Simulation summary

LiSr2AgO4 in P4/mmm (-1.5% uniaxial strain along [001]) was studied in rVV10, where its lowest optical phonon frequency at Γ (imaginary shown as negative) equals 104.3 1/cm. AuTa4C2S in P-6m2, no. 187 was studied in PBEsol, where its lowest optical phonon frequency at Γ (imaginary shown as negative) equals 63.01 1/cm, its basal-plane ρe-ph at room temperature equals 26.16 micro-ohm cm, its e-ph resistivity at room temperature (I ∥ c) equals 84.38 micro-ohm cm, its λ equals 0.472 and its electron mean free path at room temperature equals 5.151 nm. Within PBEsol on HSE06 bands+SOC, Ge3Si in P-4m2, no. 115 is found to have a μe in the basal plane at room temperature of 14190 cm2/V·s, an average electron mobility perpendicular to the stress at room temperature of 14190 cm2/V·s, an in-plane (ab) hole mobility at room temperature of 1664 cm2/V·s and a mean transverse hole mobility μh (⊥ loading axis, T = 300 K) of 1664 cm2/V·s. When Si0.25Ge0.75 (alloy, Fd-3m) is measured, the electron mobility is 370 cm²/(V s) (2.9e+16 carriers per cm³). Within r2SCAN, Hf2Mn3Ga in R-3m (+0.5% biaxial strain in the (0001) plane) is found to have an a of 4.902 angstrom, a c of 12.45 angstrom, a density ρ of 11.37 g/cc, a mean nearest-neighbour (NN) spacing of 2.600 angstrom, a shortest Hf nearest-neighbour distance of 2.866 angstrom and a maximum first-shell Hf–neighbour separation r_max of 3.066 angstrom. Cu2GeSe3 in Imm2 (on the lattice of Cu2GeS3) was studied in HSE06 (remark: doubtful), where its calculated bandgap energy equals 0.23 eV. In the lab, unstrained Cu2GeSe3 (diamond type) shows a band gap of 0.8 eV. Within PBEsol, Y2Ge2O7 in C2/m is found to have a mean high-frequency relative permittivity of 3.544 and a n∞ (orientational average) of 1.883. Experiment gives Y2Ge2O7 (P41212) a refractive index of 1.84. Hf3SSe2Te3 in P3m1, no. 156 ((0001)-plane biaxial strain: -1.5%) was studied in optB86b-vdW, where its calculated bandgap energy equals 0.00 eV. Within r2SCAN, MgNa2SbH in P4/mmm, no. 123 is found to have a mean atomic volume of 19.1 Å³ per atom. Within PBEsol, Na3SbS2Se2 in Fmm2, no. 42 is found to have a lowest optical phonon frequency at Γ (imaginary shown as negative) of 59.09 1/cm. Within LDA, IrPd5Mo2 in Amm2, no. 38 is found to have a mean atomic volume of 14.2 Å³ per atom. Within PBEsol, Zn2Ge2P3Sb in C2, no. 5 (-2.4% strain applied along the [010] axis) is found to have a strain energy of 3.041 meV atom⁻¹ and a uniaxial stress (tension positive) of -1.841 GPa. L12-ordered Pt3Co was studied in TPSS, where its magnetization M equals 0.73 Bohr magnetons per atom. As measured, it has a saturation moment per atom of 0.7 μB. Y2AgAuTe in P-6m2 (at 1.5 GPa) was studied in HSE06, where its density of states within about 0.2 eV of the Fermi energy equals 0.760 states/eV per atom. Within HSE06, Sn3Ge3Pb2 in R3m, no. 160 is found to have a calculated bandgap energy of 0.00 eV. PtAu3 in Pmm2 was studied in PET-OMAD-S (machine-learned potential), where its heat of formation equals 0.05 eV atom⁻¹. In3GaAlP5 in Cm (at 4 GPa) was studied in r2SCAN, where its lowest optical phonon frequency at Γ (imaginary shown as negative) equals 61.49 1/cm, its mean high-frequency relative permittivity equals 8.844 and its n∞ (orientational average) equals 2.974.